When GaP (R-3m, #166) is calculated with DFT (PBE), the shear modulus (Hill average) is 46.96 GPa, the Young's modulus (Hill average) is 113.8 GPa, the elastic constant C11 is 131.4 GPa, the elastic constant C12 is 34.96 GPa and the elastic constant C13 is 24.14 GPa. In the lab, GaP (F-43m) shows a shear modulus of 56.5 GPa and a Young's modulus of 142 GPa.

When SrMg2N2 (P-3m1, #164) (-3.6% biaxial strain in the (0001) plane, other dimensions held) is calculated with GW (G₀W₀@PBE), the calculated smallest direct gap is 2.944 eV.

We ran DFT (PBEsol) on B20 MnGe and found that its spin polarisation near the Fermi level is 3.81 % and its largest spin moment on one atom is 1.992 μB. In experiments on MnGe (P213), the ordered moment is 1.81 μB (for Mn, in a model of a helix of constant moment, at 1.8 K, by neutron diffraction, on a powder).

When AgCuN (P63/mmc, #194) is calculated with DFT (PBEsol), the lowest optical phonon at the zone centre (negative if imaginary) is 16.43 cm⁻¹.

We ran DFT (LDA) on ZnSn3O4 (P4mm, #99) (at 2 GPa) and found that its hole mass (harmonic mean over directions) is 0.979 m_e.

When zinc-blende CdTe (F-43m, #216) (+1.2% uniaxial strain along [001]) is calculated with WC, the calculated band gap is 0.62 eV. In experiments on unstrained CdTe (F-43m), the band gap is 1.45 eV (bulk).

We ran DFT (PBEsol) on HfZrTi2O8 (Pm) (+2% uniaxial strain along [001]) and found that its longest distance from Zr to its first shell of neighbours is 2.132 Å and its mean transverse strain is -0.843 %.

We ran MACE-MPA-0 (machine-learned potential) on half-Heusler YNiBi and found that its volume is 22.9 Å³ per atom.

When Hg2ZnSTe2 (P3m1) (on the lattice of Cd2ZnSTe2) is calculated with DFT (PBE), the mean distance to the nearest neighbour is 2.665 Å and the mean distance from the Hg site to its 4 nearest neighbours is 2.778 Å.

We ran SCAN on NbMo3 (P2/m, #10) and found that its density of states within about 0.2 eV of the Fermi level is 0.456 states/eV per atom and its mean Fermi velocity is 7.500 10⁵ m/s.

We ran r²SCANh on MgCo3O4 (P3m1, #156) (remark: not the ground state) and found that its net moment is 1.12 μB per atom.

We ran DFT (r2SCAN) on cubic BaBiO3 (Fm-3m, #225) and found that its energy of formation is -2.01 eV per atom.

We ran DFT (PBEsol) on B2 LaMg (Pm-3m) (-0.5% biaxial strain in the (110) plane) and found that its volume is 30.7 Å³ per atom. In the lab, unstrained LaMg (Pm-3m) shows a volume of 31.29 Å³/atom (diffraction).

When a nanosheet of ZnAl2Te4 is calculated with DFT (PBEsol) (remark: doubtful), the work function is 3.56 eV.

We ran DFT (PBE) on a sheet of NiCl2 and found that its largest spin moment on one atom is 1.460 μB.

When anatase HfO2 (I41/amd, #141) is calculated with DFT (PBEsol), the calculated smallest direct gap is 4.722 eV. Experiment gives HfO2 (monoclinic, P21/c) a smallest direct gap of 5.61 eV (powder, 300 K, diffuse reflectance).

We ran DFT (PBEsol) on CoNi3Ge2Si2 (Pm, #6) (+2.4% biaxial strain in the (001) plane) and found that its density of states within about 0.2 eV of the Fermi level is 0.304 states/eV per atom, its energy relative to the unstrained cell is 11.86 meV/atom and its mean in-plane stress, positive in tension is 6.182 GPa.

When Cu2Cd (P63/mmc, #194) (-2% uniaxial strain along [11-20]) is calculated with DFT (PBEsol), the lattice constant a is 4.976 Å, the lattice constant c is 15.97 Å, the density is 9.426 g/cm³, the mean distance to the nearest neighbour is 2.578 Å, the shortest distance from Cu to its first shell of neighbours is 2.407 Å and the longest distance from Cu to its first shell of neighbours is 2.911 Å. Experiment gives unstrained Cu2Cd (MgNi2 type, P63/mmc) a = 5, c = 16.17 Å.

When MgZnO2 (Pmn21, #31) (-2% biaxial strain in the (001) plane) is calculated with DFT (PBEsol), the hole mass (harmonic mean over directions) is 0.845 m_e, the energy relative to the unstrained cell is 6.448 meV/atom and the mean in-plane stress, positive in tension is -4.258 GPa.

We ran WC on Fe2Co3 (I4/mmm, #139) and found that its net moment is 1.95 μB per atom.

When Ge3Si7 (R3m, #160) (-1.5% biaxial strain in the (0001) plane) is calculated with DFT (PBE), the volume is 20.8 Å³ per atom.

We ran TPSS on HfZrN2 (P-6m2, #187) (remark: doubtful) and found that its mean Fermi velocity is 4.726 10⁵ m/s.

When h-ScN (P63/mmc) is calculated with DFT (PBE), the elastic Debye temperature is 615.9 K. Experiment gives ScN (Fm-3m) a Debye temperature of 721 K.

When Li4CoF7 (F-43m) (+0.75% biaxial strain in the (001) plane) is calculated with DFT (PBE) (remark: doubtful), the net moment is 0.33 μB per atom.